Crystal  Space group  System  Theory  Computed band gap Eg [eV]  measured
intermetallic Ba2PtGa  R3m, no. 160  -  DFT-HSE06  0.00  -
magnesium zinc oxide MgZn2O3  P31m, no. 157  -  DFT-HSE06  3.25  MgZn2O3 (alloy, P63mc): band gap 3.99 eV (film, optical transmission)
InGa3PSb3  P3m1, no. 156  -1% [0001] uniaxial strain  r2SCAN+rVV10  0.00  -
intermetallic Nb4Al3  P6/mmm, no. 191  -  r2SCAN+SOC  0.00  -